Computed values

## WSSe in Cm, freestanding sheet, 1 monolayer
optB88-vdW results
ionization energy: 5.51 eV

## ScGe2SbS5 in P3m1, sheet, 1 layer
DFT-LDA results
remark: doubtful
ionization energy: 6.64 eV

## columbite-type stannic oxide(001) surface, 5.3 Å thick
r2SCAN meta-GGA results
ionization energy: 7.69 eV
experimental value: SnO2 (P42/mnm): ionisation energy = 8.6 eV

## MgCdSSe(11-20) surface in P3m1, 12.5 Å thick
PBE+D3(BJ) results
ionization energy: 6.19 eV

## zinc-blende SiGe in F-43m, (110) surface, 15.7 Å film, hydrogen-capped
PBE0@PBE results
ionization energy: 5.08 eV

## Al2TeSe, neutral Te vacancy in a sheet, 36-atom cell
HSE06@PBE results
remark: doubtful
ionization energy: 5.54 eV

## beta-gallia(100) surface in C2/m, 17.9 Å thick
DFT (PBE) results
ionization energy: 7.16 eV

## wurtzite AlP in P63mc, (11-20) surface, 9.7 Å film
DFT (PBEsol) results
ionization energy: 5.81 eV

## WMoSe2Te2 in Cm, sheet, 1 layer
vdW-DF-C09 results
ionization energy: 5.03 eV

## brucite-type H$_{2}$ZnO$_{2}$, freestanding sheet, 1 monolayer
revPBE+D3(BJ) results
ionization energy: 3.56 eV

## anatase titania(110) surface, 6.7 Å thick
DFT (PBE) results
ionization energy: 6.50 eV
experimental value: TiO2 (anatase, I41/amd): ionisation energy = 7.3 eV (valence band maximum relative to vacuum)

## TiBrCl(100) surface in P4/nmm, 6.9 Å thick
HSE06 hybrid DFT results
ionization energy: 5.57 eV

## indium(III) antimonide, film, in (110) orientation,, thickness ≈ 14 Å
PBEsol+D3(BJ) results
ionization energy: 4.44 eV

## HfMoN2O2 in C2/m, (110) surface, 11.2 Å film
DFT (PBEsol) results
ionization energy: 5.99 eV

## CdI2-type magnesium diiodide, freestanding sheet, N = 2 layers
r²SCAN+D3(BJ) results
ionization energy: 6.71 eV

## alpha-germanium(II) sulfide, freestanding sheet, N = 3 layers
DFT (PBE) results
ionization energy: 4.99 eV
experimental value: GeS (orthorhombic (GeS-type, Pnma)): ionisation energy = 5.7 eV (photoemission)

## VCrBr3Cl3, sheet
MS2 results
remark: doubtful
ionization energy: 6.56 eV

## ordered Cd$_{0.5}$Zn$_{0.5}$S(11-20) surface in R3m, 3.9 Å thick
HSE06@PBE results
ionization energy: 6.80 eV

## HfO2 in Pca21, (100) surface, 7.9 Å film
revPBE results
ionization energy: 6.92 eV

## InGaS$_{3}$(10-10) surface in R32, 7.3 Å thick
DFT (PBEsol) results
ionization energy: 6.35 eV

## rutile-type silicon dioxide(110) surface, 8.9 Å thick
r2SCAN meta-GGA results
ionization energy: 8.08 eV
experimental value: SiO2 (amorphous): ionisation energy = 9.4 eV

## HfZrSeS$_{5}$ in Pm, freestanding sheet, N = 2 layers
PBE+D3(BJ) results
remark: doubtful
ionization energy: 5.59 eV

## Cd$_{6}$Te$_{5}$Se(10-10) surface in P31m, 20.8 Å thick
DFT (PBEsol) results
ionization energy: 5.29 eV

## TiSiO4 in Pmc21, (010) surface, 15.3 Å film
DFT (PBEsol) results
ionization energy: 6.53 eV

## LaNbN$_{2}$Cl$_{2}$ in R3m, freestanding sheet, N = 2 layers
PBE+D3(BJ) results
remark: doubtful
ionization energy: 7.00 eV

## TiSnO$_{4}$(100) surface in Cmmm, 10.0 Å thick
DFT (PBE) results
ionization energy: 7.48 eV

## CdAl$_{2}$SnSb$_{4}$(010) surface in Cm, 9.0 Å thick
DFT (PBEsol) results
ionization energy: 4.74 eV

## lead(II) telluride(010) surface in P6$_{3}$/mmc, 15.5 Å thick
revTPSS results
ionization energy: 4.73 eV
experimental value: PbTe (Fm-3m): ionisation energy = 5 eV (sum of gap and electron affinity)

## ordered Ge$_{0.5}$Si$_{0.5}$O$_{2}$(001) surface in P-42$_{1}$m, 5.6 Å thick
HSE06@PBE results
ionization energy: 9.42 eV

## ordered Si$_{0.5}$Sn$_{0.5}$(11-20) surface in P6$_{3}$mc, 6.3 Å film with H-terminated surfaces
DFT (PBEsol) results
ionization energy: 5.04 eV

## scotlandite (lead(II) sulfite), (010) face, 10.6 Å thick
RPBE results
ionization energy: 5.85 eV

## ZrSSe in P3m1, sheet, 1 layer
HSE06@PBE results
remark: doubtful
ionization energy: 6.26 eV